Experiment gives BiOI (P4/nmm) a volume of 24.16 Å³/atom (diffraction).
Task: estimate the PBEsol result for BiOI (Pnma).
Answer: volume per atom 24.9 Å3/atom

Q: What does SevenNet-0+D3(BJ) (machine-learned potential) give for the (101) surface of Ca4SiGe (P4/mmm) (8.2 Å film)?
A: The surface energy σ is 0.59 J/m².